First-principles data

Ge$_{2}$Mg$_{2}$SeTe$_{3}$ (space group P4/mmm) by PET-OMat-S (machine-learned potential) => lowest zone-center optical phonon frequency (negative if imaginary) -100.9 cm^-1
Sc$_{2}$InBN$_{4}$ (space group P3m1) by r2SCAN meta-GGA => D$_{calc}$ 4.369 g/cm3, nearest-neighbor distance averaged over all atoms 1.910 Å, cell length a 3.392 Å, c-axis lattice parameter 10.36 Å, mean Sc-site bond distance (CN = 4) 2.068 Å
AlGa$_{2}$P$_{2}$As (space group P3m1) by MACE-MPA-0+D3(BJ) (machine-learned potential) => shear modulus (VRH average) 40.98 GPa, VRH Young's modulus 106.4 GPa, elastic stiffness c11 154.0 GPa, elastic stiffness c12 61.91 GPa, elastic stiffness c13 50.46 GPa, elastic stiffness c33 158.9 GPa
tetragonal potassium bifluoride, -0.75% [100] uniaxial strain by DFT (PBE) => c-axis lattice parameter 6.915 Å, D$_{calc}$ 2.285 g/cm3, nearest-neighbor distance averaged over all atoms 1.563 Å, shortest H–neighbor distance in the first coordination shell 1.152 Å, maximum distance from H to its first-shell neighbors 1.152 Å, mean strain normal to the load axis 0.234 % [experimental value: unstrained KHF2 (I4/mcm): a = 5.67, c = 6.81 Å (diffraction), density = 2.37 g/cm³]
MoSTe (space group R3m) by PBE+D3(BJ) => atomic volume 20 A^3/atom
AlMoN2 (space group R-3m) by PET-MAD-S 1.6 (machine-learned potential) => atomic volume 9 A^3/atom
AlB$_{5}$N$_{4}$P$_{2}$ (space group P3m1) by PET-OMat-S (machine-learned potential) (remark: doubtful: it includes the strain energy of another functional's geometry) => formation energy -0.2 eV/atom
cubic Laves phase Al$_{2}$Lu (space group Fd-3m), +1.5% equibiaxial strain in (001), other strain components zero by PW91 => DOS within ~0.2 eV of E$_{F}$ 0.591 states/eV per atom
ZnSiSe$_{3}$ (space group Cm) by r²SCAN+rVV10 => conduction-band effective mass 1.00 m_e
hafnium silicate (space group P-3m1), external pressure of 1 GPa by DFT (PBEsol) => conduction-band effective mass 0.95 m_e
intermetallic Al$_{3}$Sn (space group P6$_{3}$/mmc) by DFT (PBEsol) => compression modulus 67 GPa
Ga$_{4}$AlAs$_{5}$ (gallium aluminum arsenide) (space group Cm), +1% [010] uniaxial strain by DFT (PBE) => cell length a 13.50 Å, b-axis lattice constant 4.121 Å, c-axis lattice parameter 9.959 Å, D$_{calc}$ 4.700 g/cm3, nearest-neighbor distance averaged over all atoms 2.493 Å, shortest Al–neighbor distance in the first coordination shell 2.484 Å
V$_{2}$Zr$_{3}$S$_{2}$Se$_{8}$ (space group P3m1) by PBE+D3(BJ) => formation energy -1.1 eV/atom
InAlO$_{3}$ (indium aluminum oxide) (space group I4/mcm) by mBJ => conduction-band effective mass 0.31 m_e
ZnCaAsI (space group Pmm2) by PBE+SOC => formation energy -0.8 eV/atom
Mo$_{2}$WO$_{9}$ (molybdenum tungsten oxide) (space group P-3m1), external pressure of 7.5 GPa by DFT (PBEsol) => relative volume variation -2.971 %
Zn$_{3}$Be$_{2}$S$_{3}$Se$_{2}$ (space group R3m), -1.5% biaxial strain parallel to (0001) by PET-OMAD-S (machine-learned potential) => energy difference ΔE with respect to the unstrained lattice 4.087 meV per atom, average in-plane normal stress (+ tensile, − compressive) -2.433 GPa
NbTaCN (space group P-6) by DFT (PBEsol) => DOS within ~0.4 eV of E$_{F}$ 0.405 states/eV per atom
zinc-blende gallium arsenide by DFT (PBE) (remark: doubtful: the gap is so narrow that the bands may be crossed or inverted) => theoretical minimum direct band gap 0.142 eV [experimental value: band gap = 1.43 eV (bulk)]
zirconium silicate (space group P-3m1) by DFT (PBEsol) => theoretical E$_{g}$ 4.2 eV [experimental value: ZrSiO4 (I41/amd): band gap = 7.1 eV (estimate from synchrotron-excited luminescence spectra)]
Pb$_{2}$TiSnO$_{6}$ (lead titanium tin oxide) (space group I4mm) by MACE-MPA-0 (machine-learned potential) => atomic volume 14 A^3/atom
MgNiCl$_{4}$ (magnesium nickel chloride), sheet by HSE06 hybrid DFT => EA 3.9 eV
Mg$_{3}$ZnTe$_{4}$ (magnesium zinc telluride) (space group Cmmm), +1.5% [001] uniaxial strain by DFT-LDA => theoretical E$_{g}$ 0.3 eV
AuAlSe$_{2}$ (gold aluminum selenide), sheet, in-plane ε$_{xx}$ = ε$_{yy}$ = +0.75% by RPBE (remark: doubtful) => valence band maximum below the vacuum level 5.2 eV
Pb$_{2}$Cd$_{2}$SnSe$_{5}$ (lead cadmium tin selenide) (space group R3m) by r2SCAN meta-GGA => D$_{calc}$ 7.271 g/cm3, nearest-neighbor distance averaged over all atoms 2.955 Å, cell length a 4.206 Å, c-axis lattice parameter 51.56 Å, mean Se-site bond distance (CN = 6) 2.977 Å
ZnFeAsCl (space group Cm) by PBE+D3(BJ) => maximum site-projected spin moment 3.146 μ_B
cubic zinc selenide by GW (G₀W₀@PBEsol) => theoretical E$_{g}$ 2.3 eV [experimental value: band gap = 2.7 eV (zincblende, 298 K)]
ZrSi$_{3}$C$_{2}$Ge$_{2}$ (space group R3m), external pressure of 2.5 GPa by DFT (PBEsol) (remark: doubtful) => DOS within ~0.2 eV of E$_{F}$ 0.378 states/eV per atom
TiHf$_{2}$S$_{3}$Se$_{3}$, sheet, at the lattice parameters of Hf$_{2}$ZrS$_{3}$Se$_{3}$ by SCAN => EA 5.4 eV
ZnPbSeTe (space group P3m1) by r²SCAN+rVV10 => theoretical E$_{g}$ 0.8 eV
BaAl2Si2O8 (space group P-3) by HSE06@PBE => theoretical minimum direct band gap 6.897 eV
TiSiC$_{2}$ (space group P3m1), at the lattice parameters of ZrSiC$_{2}$ by rev-vdW-DF2 => conduction-band effective mass 0.93 m_e